Within r²SCAN+D3(BJ), W2Mo2S5Se3 [P3m1] (remark: without LO-TO splitting) is found to have a highest Γ-point phonon frequency of 450 1/cm. 3C-carborundum (-1.5% strain applied along the [001] axis) was studied in non-SCC DFTB (tight binding) (remark: without LO-TO splitting), where its highest Γ-point phonon frequency equals 785 1/cm. Measurements on unstrained SiC (3C (zinc blende), F-43m) find a highest zone-centre phonon of 797.5 cm⁻¹ (292 K, FTIR reflectance). osbornite (titanium mononitride) ((001)-plane biaxial strain: +0.75%) was studied in optB88-vdW (remark: without LO-TO splitting), where its highest Γ-point phonon frequency equals 516 1/cm. Within GGA-PBEsol, CuPt-ordered In0.5Ga0.5P [R3m] (remark: without LO-TO splitting) is found to have a highest Γ-point phonon frequency of 351 1/cm. As measured, In0.5Ga0.5P (alloy, F-43m) has a highest zone-centre phonon of 372 cm⁻¹ (infrared transmission). Within PET-MAD-S 1.6 (machine-learned potential), B2NP [R3m] (under biaxial strain of +2% in the (0001) plane, other dimensions fixed) (remark: without LO-TO splitting) is found to have a highest Γ-point phonon frequency of 991 1/cm. Within EAM (force field), hexagonal close-packed zirconium ((10-10)-plane biaxial strain: +1%) (remark: without LO-TO splitting) is found to have a highest Γ-point phonon frequency of 181 1/cm. Within PET-OMat-S (machine-learned potential), alpha-calcium difluoride (remark: without LO-TO splitting) is found to have a highest Γ-point phonon frequency of 306 1/cm. In the lab, CaF2 (Fm-3m) shows a highest zone-centre phonon of 320 cm⁻¹ (fluorite, Raman spectroscopy). Within GGA-PBEsol, nickeline (NiAs) [P63/mmc] (at 5 GPa) (remark: without LO-TO splitting) is found to have a highest Γ-point phonon frequency of 324 1/cm. ordered In0.5Al0.5Sb [P3m1] was studied in GGA-PBE (remark: without LO-TO splitting), where its highest Γ-point phonon frequency equals 296 1/cm. NiAs-type titanium monoarsenide ((0001)-plane biaxial strain: +0.8%) was studied in GGA-PBE (remark: without LO-TO splitting), where its highest Γ-point phonon frequency equals 263 1/cm. B1 lithium chloride ((110)-plane biaxial strain: +4.5%) was studied in DFT-LDA (remark: without LO-TO splitting), where its highest Γ-point phonon frequency equals 209 1/cm. In experiments on LiCl (Fm-3m), the highest zone-centre phonon is 201 cm⁻¹ (film, far-infrared transmission). Zr2GeO6 [P-3m1] was studied in SevenNet-0 (machine-learned potential) (remark: without LO-TO splitting), where its highest Γ-point phonon frequency equals 586 1/cm.